* Ta9Ir8AuIn2Sn7 in I-4m2: HSE06 calculated VBM–CBM gap 1.36 eV
* Rb2HTeI in R3m: HSE06 calculated VBM–CBM gap 3.64 eV
* TaAu2 in P6/mmm: r²SCAN+rVV10 calculated VBM–CBM gap 0.00 eV
* TiReTcTe in P4/nmm: HSE06 calculated VBM–CBM gap 0.00 eV
* Pb4Lu2O7 in P2_1: HSE06 calculated VBM–CBM gap 3.06 eV
* Ba2PdTiO5 in P4/mmm: HSE06 calculated VBM–CBM gap 2.46 eV
* GeRuSe in Pmn21: an optimally tuned hybrid with spin-orbit coupling calculated VBM–CBM gap 0.76 eV
* Ba2ZrTeO6 in Fm-3m: HSE06 calculated VBM–CBM gap 3.13 eV
* wurtzite BeTe: DD-r²SCANH with spin-orbit coupling calculated VBM–CBM gap 2.96 eV [experimental value: BeTe (zinc blende, F-43m): band gap = 2.8 eV (300 K, indirect, optical reflection)]
* In3As2P in Imm2: HSE06 calculated VBM–CBM gap 0.72 eV [experimental value: In3As2P (alloy, F-43m): band gap = 0.7 eV (0 K, transmission edge and photoluminescence)]
* CaCu2O3 in Cmmm: HSEsol calculated VBM–CBM gap 2.92 eV
* CsBr2Cl5 in P-1: HSE06 calculated VBM–CBM gap 2.57 eV
* AlB4 in P6/mmm: r²SCAN calculated VBM–CBM gap 0.00 eV
* Ta3O6(BO3) in Imma: HSE06 calculated VBM–CBM gap 4.00 eV
* (B3P4H16)(BF4) in P1: HSE06 calculated VBM–CBM gap 6.82 eV
* Ca2BiTaO6 in P2_1: HSE06 calculated VBM–CBM gap 4.67 eV
* tetragonal V2O(PO4): HSE06 calculated VBM–CBM gap 0.00 eV [experimental value: V2O(PO4) (C2/c): band gap = 0.48 eV (thermal activation of resistivity)]
* Sn5Se4S in R3m: HSE06 calculated VBM–CBM gap 0.24 eV
* CdSbAs in Pna2_1: r²SCAN calculated VBM–CBM gap 0.88 eV
* Ge2Si in P4_2/ncm: HSE06 calculated VBM–CBM gap 1.27 eV
* Mg2ZnAs2 in I4_1/acd: HSE06 calculated VBM–CBM gap 1.58 eV
* full-Heusler Ru2HfSn: HSE06 calculated VBM–CBM gap 0.36 eV
* CdTe2 in Pa-3: HSE06 calculated VBM–CBM gap 1.05 eV [experimental value: CdTe2 (Pa-3): band gap = 1.08 eV (film, indirect gap)]
* Cs3AsTe3 in C2/c: HSE06 calculated VBM–CBM gap 1.40 eV
* ZnSi2S in R3m: DD-RSH-CAM with spin-orbit coupling calculated VBM–CBM gap 1.76 eV
* RuOsIr4Zn2Ga4Ge4 in Pnn2: HSE06 calculated VBM–CBM gap 0.33 eV
* HfZr2Ta2O11 in Pnna: HSE06 calculated VBM–CBM gap 4.82 eV
* SrCa3Sn4O12 in Pm: HSE06 calculated VBM–CBM gap 3.98 eV
* In4Sn in I4/m: r²SCAN+rVV10 calculated VBM–CBM gap 0.00 eV
* Rb2NaSbSe2S2 in Fmm2: DD-r²SCANH with spin-orbit coupling calculated VBM–CBM gap 3.57 eV
* CaMnAlF7 in P2/m: r²SCAN+U calculated VBM–CBM gap 4.92 eV
* CuBe2BSe4 in I-42m: DD-RSH-CAM with spin-orbit coupling calculated VBM–CBM gap 3.24 eV